compound	space group	case	experiment	method	remark	highest zone-center phonon frequency [cm-1]
Fe1 Ta5	P4/mmm	-1.2% biaxial strain in the (100) plane	-	EAM (force field)	without LO-TO splitting	203
As4 Se5	P21/m	at 1.5 GPa	-	HSE06+D3(BJ)	without LO-TO splitting	274
In8 N1 P7	P-4m2	-	-	PET-OMat-S (machine-learned potential)	without LO-TO splitting	424
ordered AlP0.5As0.5	R-3m	+0.8% biaxial strain in the (0001) plane	-	PET-OMat-S (machine-learned potential)	without LO-TO splitting	327
O12 W1 Y6	R-3	+3% biaxial strain in the (11-20) plane	-	DFT (PBEsol)	without LO-TO splitting	758
Be1 Cd4 Se3 Te2	Imm2	on the lattice of BeZn4Se3Te2	-	r2SCAN meta-GGA	without LO-TO splitting	519
Sb1 Sc1 Se1	I4/mmm	-	-	HSE06 hybrid DFT	without LO-TO splitting	229
C1 Ge1 Pb2	P3m1	-	-	PET-MAD-S 1.6 (machine-learned potential)	without LO-TO splitting	448
Al1 As1 P1 Tl1	P3m1	-	-	MACE-MPA-0 (machine-learned potential)	without LO-TO splitting	380
L12 CrNi3	Pm-3m	-2% uniaxial strain along [001]	-	MEAM (force field)	without LO-TO splitting	283
Al1 Co1 Ge1	P4/nmm	+1% biaxial strain in the (110) plane	-	DFT (PBEsol)	without LO-TO splitting	348
Cu2 Pb1 Te3	Imm2	-	-	r2SCAN meta-GGA	without LO-TO splitting	171
K2CoF2Br2	C2/m	+2% biaxial strain in the (001) plane	-	DFT (PBEsol)	without LO-TO splitting	448
tetragonal TaNi3	-	+2.4% biaxial strain in the (100) plane, other dimensions held	-	HSE06 hybrid DFT	without LO-TO splitting	241
Hf1 O4 Sn1	Cmmm	-	-	DFT (PBEsol)	without LO-TO splitting	762
C1 Sn2	Fm-3m	-	-	HSE06 hybrid DFT	without LO-TO splitting	122
Ta2 Zr3	Fmmm	on the lattice of Ta2Nb3	-	HSE06 hybrid DFT	without LO-TO splitting	182
Al1 Au1 Te4 Zn2	I-42m	-	-	PET-OMat-S (machine-learned potential)	without LO-TO splitting	299
ordered WGe0.5Si1.5	Cm	-	-	DFT (PBEsol)	without LO-TO splitting	426
Cu2 Ge1 Pd3	Cmmm	-	-	PET-MAD-S 1.6 (machine-learned potential)	without LO-TO splitting	211
Cu3 O1 Rb1 Se1	P3m1	-	-	DFT (PBEsol)	without LO-TO splitting	556
chalcopyrite CuGaSe2	-	-	highest zone-centre phonon 257 cm⁻¹ (polarised infrared reflectivity)	HSE06 hybrid DFT	without LO-TO splitting	248
Be1 Cd1 S4 Zn2	R3m	-3% biaxial strain in the (0001) plane	-	DFT (PBEsol)	without LO-TO splitting	606
Mo1 Ta4 Ti1	C2/m	+1.5% uniaxial strain along [100]	-	EAM (force field)	without LO-TO splitting	239
WTa5C6	C222	-	-	DFT (PBEsol)	without LO-TO splitting	738
Fr2 H4 Mg1	I4/mmm	-	-	DFT (PBEsol)	without LO-TO splitting	1039
Cd2 Mg1 Se1 Te2	Cm	at 2 GPa	-	DFT (PBEsol)	without LO-TO splitting	299
ordered Si0.5Sn0.5	P63mc	+2% biaxial strain in the (0001) plane	-	GFN1-xTB (tight binding)	without LO-TO splitting	353
Cu2GeS2Te	Imm2	+2% uniaxial strain along [010], other dimensions held	-	DFT (PBEsol)	without LO-TO splitting	345
Cu1 Pt2 Zn1	Pmmm	-	-	HSE06 hybrid DFT	without LO-TO splitting	217
Br6 Hg1 Pd1 Tl2	C2/m	on the lattice of Tl2PdHgCl6	-	r2SCAN meta-GGA	without LO-TO splitting	262
Cr1 Nb1 O6 Sr2	C2/m	-	-	HSE06 hybrid DFT	not the ground state; without LO-TO splitting	857